PbZnSeTe (space group R3m) by PBEsol (remark: without LO-TO splitting) -> top optical phonon 143 cm-1
ε-InSe, -1% (0001) biaxial strain by PBE+D3(BJ) (remark: without LO-TO splitting) -> top optical phonon 229 cm-1; vs experimental value: unstrained InSe (P-6m2): highest zone-centre phonon = 226 cm⁻¹ (Raman scattering)
Zn5SSe2Te2 (space group Imm2) by PET-OMAD-S+D3(BJ) (machine-learned potential) (remark: without LO-TO splitting) -> top optical phonon 290 cm-1
Sc3GaN4 (space group P4/mmm), on the lattice of Sc3InN4 by r2SCAN (remark: without LO-TO splitting) -> top optical phonon 636 cm-1
Pt2Si (space group I4/mmm) by PBEsol (remark: without LO-TO splitting) -> top optical phonon 344 cm-1
In3GaAl3As7 (space group R3m) by MACE-MPA-0 (machine-learned potential) (remark: without LO-TO splitting) -> top optical phonon 339 cm-1
ZrNb3O8 (space group Pmm2) by MACE-MPA-0 (machine-learned potential) (remark: without LO-TO splitting) -> top optical phonon 697 cm-1
rhombohedral MoS2, +1.5% (0001) biaxial strain by PBE+D3(BJ) (remark: without LO-TO splitting) -> top optical phonon 456 cm-1; vs experimental value: unstrained MoS2 (P63/mmc): highest zone-centre phonon = 470 cm⁻¹ (300 K, infrared reflectivity)
rock salt SnP by PET-MAD-S 1.6 (machine-learned potential) (remark: without LO-TO splitting) -> top optical phonon 70 cm-1
GeHf2O6 (space group C2) by MACE-MPA-0 (machine-learned potential) (remark: without LO-TO splitting) -> top optical phonon 866 cm-1
wurtzite CdTe by Stillinger-Weber (force field) (remark: without LO-TO splitting) -> top optical phonon 204 cm-1; vs experimental value: CdTe (F-43m): highest zone-centre phonon = 141 cm⁻¹ (Raman scattering)
Li2ZrTeO6 (space group R3), -1.6% (0001) biaxial strain by PBE (remark: without LO-TO splitting) -> top optical phonon 776 cm-1